Calculated properties

rock-salt lead(II) sulfide (001) surface, thickness t = 12.0 Å / GGA-PBEsol / ionization potential (IP) 4.5 eV [measured: PbS (Fm-3m): ionisation energy = 5 eV (photoemission threshold)]
monoclinic lithium carbonate (001) surface, thickness t = 11.5 Å / GGA-PBE / theoretical E_gap 5.0 eV [measured: bulk Li2CO3 (C2/c): optical gap = 7.5 eV (roughly, between 7.1 and 7.6 eV by the onset's assumed shape, at 295 K, by reflection electron energy loss spectroscopy)]
ordered AlSe0.875S0.125 (space group Pm), I atom occupying a Se lattice site (ISe) (site 5 of 7), 1-in-14 replacement / rSCAN / total spin moment m_s of the cell 1 μ_B / maximum site-projected spin moment 0.058 μ_B
ordered Hf0.25Ti0.75O2 (space group I-42m) / MACE-MPA-0 (machine-learned potential) / V/N 11 Å^3/atom
PtSe2Te2Ti (space group P-3m1) / rev-vdW-DF2 / D(E) averaged from about 0.4 eV below to about 0.4 eV above E_F 0.588 states/eV per atom / spin polarization near the Fermi level 20.53 % / maximum site-projected spin moment 0.269 μ_B
ordered Sb2Se1.5Te1.5 (110) surface (space group P-1), thickness t = 14.0 Å / GGA-PBEsol / ionization potential (IP) 4.9 eV
ordered Hf0.5Zr0.5O2 (100) surface (space group P2_1), thickness t = 10.1 Å / SevenNet-0+D3(BJ) (machine-learned potential) / surface energy γ 1.8 J m-2
zinc-blende indium nitride (110) surface, thickness t = 10.6 Å / GGA-PBE (remark: doubtful: it includes the strain energy of another functional's geometry) / surface energy γ 1.3 J m-2
Al3Ni4Sn (space group Im-3m), neutral Sn-site vacancy (VSn), relative to the pure elements, supercell of 32 atoms / r²SCAN (remark: doubtful) / defect formation enthalpy ΔH_f 1.3 eV
Mo2N2RuTi (space group Imm2) / GGA-PBEsol / D(E) averaged from about 0.2 eV below to about 0.2 eV above E_F 0.544 states/eV per atom
ordered MoS1.5Se0.5 (space group P-1), Fe atom occupying a Mo lattice site (FeMo) (next to 4 S and 2 Se), 1-in-8 replacement / PET-OMat-S+D3(BJ) (machine-learned potential) / energy of substitution 2.2 eV
Al2Cu (space group P-3m1), neutral C interstitial, 27-atom cell / r²SCAN / maximum host-atom displacement Δr_max 0.109 angstrom
AlInN4Sc2 (space group P3m1) / HSEsol / theoretical min. direct gap 2.647 eV
Fe2NiSi (space group F-43m), (110) surface, 3.9 Å film / SevenNet-l3i5 (machine-learned potential) / surface energy γ 1.5 J m-2
HfS2TaTe2 (space group P2/m) / PBE+D3(BJ) / theoretical E_gap 0.0 eV
WSi3C4 (space group P-43m) / PET-OMat-S (machine-learned potential) / formation energy per atom 0.2 eV per atom
AuHfTi3Zn (space group Cm) / optB88-vdW / theoretical E_gap 0.0 eV
Ca6BiSiN2 (space group Fm-3m), neutral Bi-on-Si antisite, 40-atom cell, from the pure elements / r²SCAN / defect formation enthalpy ΔH_f -2.5 eV
ordered Mg0.5Zn0.5 (space group Pmmn) / GGA-PBEsol / V/N 17 Å^3/atom
marcasite-type RuSb2 (space group Pnnm), (100) surface, 12.0 Å film / revPBE (remark: doubtful: it includes the strain energy of another functional's geometry) / surface energy γ 1.5 J m-2
α-tantalum hemicarbide (10-10) surface (space group P-3m1), thickness t = 8.0 Å / GGA-PBE (remark: doubtful: it includes the strain energy of another functional's geometry) / surface energy γ 3.8 J m-2
BCV2 (space group P4/mmm) / DFT-LDA / D(E) averaged from about 0.2 eV below to about 0.2 eV above E_F 0.470 states/eV per atom / mean Fermi speed 3.644 10⁵ m/s
rock-salt calcium selenide (110) surface (space group Fm-3m), thickness t = 8.4 Å / GGA-PBEsol / conduction band minimum below the vacuum level 2.5 eV [measured: CaSe (Fm-3m): electron affinity = 2.32 eV (temperature dependence of conductivity and thermionic emission)]
ordered Sc0.5Al0.5N (110) surface (space group P4/mmm), thickness t = 4.3 Å / GGA-PBE / ionization potential (IP) 3.5 eV
Hg2Zn2Se2TeS (space group R3m) / SevenNet-l3i5 (machine-learned potential) (remark: doubtful: the cell and its end members may not have kept one structure) / enthalpy of mixing ΔH_mix from the R3m end members HgZnSeTe and HgZnSeS 14.34 meV per atom
hafnium diselenide (HfSe2), nanosheet / r²SCAN / conduction band minimum below the vacuum level 5.5 eV
BaO6PbSnTi (space group F-43m) / MACE-MPA-0 (machine-learned potential) / V/N 14 Å^3/atom
bcc iron (110) surface, thickness t = 10.0 Å / GGA-PBE / surface energy γ 2.5 J m-2 [measured: Fe (Im-3m): mean surface energy = 1.95 J/m² (in ultra high vacuum or helium)]
AgCl3Cu2 (100) surface (space group I-4m2), thickness t = 7.5 Å / HSE / theoretical min. direct gap 2.304 eV
AuCsSe (space group Cmcm), neutral interstitial Cu atom (Cu(i)), relative to the pure elements, supercell of 24 atoms / PET-OMat-S (machine-learned potential) / defect formation enthalpy ΔH_f 1.1 eV
ordered Hf0.4Zr0.6N (010) surface (space group Immm), thickness t = 4.5 Å / GGA-PBE / work function 2.6 eV
Mg2GaAl3O8 (space group R-3m) / SevenNet-0 (machine-learned potential) / bulk modulus K 175 GPa